Calculated properties

At the PBE level, NiRhCo2P2 [P-62m, No. 189] (at 5 GPa) shows a calculated band gap of 0.00 eV.
According to PBEsol, NbHf2VC4 [Pmmm, No. 47] (-3% biaxial strain in the (001) plane, other dimensions held) has a calculated band gap of 0.00 eV.
At the HSE06@PBE level, Hf2SrBaO6 [P4/mmm, No. 123] (+2% biaxial strain in the (001) plane, other dimensions held) shows a calculated band gap of 5.25 eV.
At the rSCAN level, AlGaIn2O6 [P-6m2, No. 187] (+2.25% uniaxial strain along [0001], other dimensions held) shows a calculated band gap of 2.27 eV.
According to PBE+D3(BJ), a two-dimensional crystal of Na2H6SnSe6 has a calculated band gap of 2.03 eV.
At the HSE06 level, Ge2SiN4 [Pm, No. 6] (+2% uniaxial strain along [010], other dimensions held) shows a calculated band gap of 4.44 eV.
At the r2SCAN level, Bi2Sb2Se3Te3 [C2/m, No. 12] shows a calculated band gap of 0.00 eV.
According to GW (G0W0 from PBEsol), AlScCu2O4 [P-3m1, No. 164] has a calculated band gap of 3.14 eV.
At the HSE06 level, orthorhombic perovskite NbRbO3 (-4.5% biaxial strain in the (001) plane) shows a calculated band gap of 3.62 eV.
At the LDA level, Zn2CdMgO4 [Pm, No. 6] (+2.4% uniaxial strain along [010]) shows a calculated band gap of 0.68 eV.
At the PBE level, S [P3121] shows a calculated band gap of 2.39 eV. When S (native sulfur, Fddd) is measured, the band gap is 2.6 eV (approximate).
According to PBEsol, Al4CoTa [R-3m, No. 166] has a calculated band gap of 0.00 eV.
At the HSE06+D3(BJ) level, BAs [Fm-3m, No. 225] shows a calculated band gap of 0.00 eV. When BAs (zincblende, F-43m) is measured, the band gap is 1.82 eV.
At the LDA level, Ti2ZrHfO8 [P2, No. 3] shows a calculated band gap of 2.67 eV.
At the PW91 level, Al5CoW2 [P4/mmm, No. 123] (+1.5% uniaxial strain along [100]) shows a calculated band gap of 0.00 eV.
According to r2SCAN+rVV10, GeS [Fm-3m, No. 225] (on the lattice of GeSe) has a calculated band gap of 0.31 eV. In the lab, unstrained GeS (Pnma) shows a band gap of 1.7 eV (approximate value).
According to PBE, Mo2Nb3ZrC3 [P3m1, No. 156] has a calculated band gap of 0.00 eV.
At the LDA level, zircon (ZrSiO4) (-1.5% biaxial strain in the (001) plane) shows a calculated band gap of 4.67 eV. Measurements on unstrained ZrSiO4 (I41/amd) find a band gap of 7.1 eV (estimate from synchrotron-excited luminescence spectra).
According to rSCAN, NiCuSnBi [P3m1] has a calculated band gap of 0.00 eV.
According to LDA, Al5GaAs4Sb2 [P1] has a calculated band gap of 0.77 eV.
According to LDA, Cd2BaCTe [P3m1, No. 156] has a calculated band gap of 0.15 eV.
At the r2SCAN level, Hf2CaSrO6 [Fm-3m, No. 225] shows a calculated band gap of 4.33 eV.
According to HSE06@PBE, Mg4SSeTe2 [Cm, No. 8] has a calculated band gap of 2.68 eV.
At the HSE06@PBE level, MgHfO3 [Pm-3m] shows a calculated band gap of 2.22 eV.
According to PBE, Ti2NbTa3C6 [Pm, No. 6] (+2.25% biaxial strain in the (001) plane, other dimensions held) has a calculated band gap of 0.00 eV.
According to PBEsol, Cr2ZnO4 [I4_1/amd, No. 141] has a calculated band gap of 1.22 eV.
At the vdW-DF-C09 level, Au4O3S3 [C2, No. 5] shows a calculated band gap of 0.20 eV.
According to HSE06@PBE, Sn2ZnCdO6 [R3, No. 146] (R3 order with 54% unlike pairs) has a calculated band gap of 2.23 eV.
At the GW (G0W0 from PBEsol) level, rhombohedral WS2 (at 1 GPa) shows a calculated band gap of 1.20 eV. Measurements on WS2 (3R, R3m) at ambient pressure find an optical gap of 2.07 eV.
According to rSCAN, In2CdGe2 [I4_1/amd, No. 141] has a calculated band gap of 0.00 eV.
At the r2SCAN+rVV10 level, PdNiCoIrSi8 [R3m, No. 160] shows a calculated band gap of 0.00 eV.
According to HSE06, HfZrO4 [P-4m2] (-1.2% biaxial strain in the (001) plane) has a calculated band gap of 6.00 eV.